First-principles data

Calculations on chalcopyrite BeSnAs₂ with DFT (r2SCAN) yield a volume of 22.2 Å³/atom.
Calculations on N substituting for C in Si5C in P3m1 (1 in 4) with vdW-DF (remark: doubtful: it includes the strain energy of another functional's geometry) yield a substitution energy of -0.83 eV.
With PBE+D3(BJ), we obtain for GaAl2PAs2 in P3m1 (remark: doubtful: it includes the strain energy of another functional's geometry) a formation energy of -0.42 eV/atom.
Calculations on GeSi₂ in Cm, No. 8 with DFT (PBE) yield a lattice constant a of 20.35 Å, a lattice constant b of 3.919 Å, a lattice constant c of 6.471 Å and a β of the conventional cell of 90.00 °.
Calculations on the (1 1 0) facet of RuTi in Pm3̄m, No. 221 (6.4 Å thick layer) with DFT (LDA) yield a surface energy of 3.02 J/m2.
With PBE+D3(BJ), we obtain for Mo incorporated on the W sublattice (site 2 of 2) in TaNbW₂S₈ in P1, No. 1 (1 of 4 replaced) (remark: doubtful) a density of states within about 0.4 eV of the Fermi level of 0.419 states/eV per atom.
In the lab, WN (P-6m2) shows a volume of 10.23 Å³/atom (diffraction). With DFT (PBEsol), we obtain for delta-WN in P-6m2 a volume of 10.1 Å³/atom.
Calculations on the (100) surface of LiNiO2 in C2/m (4.8 Å film) with DFT (PBE) yield a magnetic moment of 0.25 μB/atom.
Calculations on a neutral Si vacancy (site 5 of 5) in Co4NiSi10 in P-1 (30-atom cell, from the pure elements) with PET-OMat-S (machine-learned potential) yield a formation energy of 2.00 eV.
Calculations on Pt5S2Se8 in C2/m with MACE-MPA-0 (machine-learned potential) (remark: doubtful: it includes the strain energy of another functional's geometry) yield a formation energy of -0.33 eV/atom.
With DFT (PBE), we obtain for GeSi₃C₄ in P3m1, No. 156 a computed widest gap near the Fermi level of 1.940 eV and a computed gap between filled and empty levels of 1.940 eV.
With DFT (PBEsol), we obtain for Pb incorporated on the Sb sublattice (6-fold site) in CaSb₂ in P2₁/m, No. 11 (1 of 16 replaced) a lattice constant a of 4.540 Å, a lattice constant b of 4.321 Å, a lattice constant c of 8.649 Å, a mean distance from the doped site to its 6 nearest neighbours of 3.183 Å and a change in volume per atom of 0.793 %.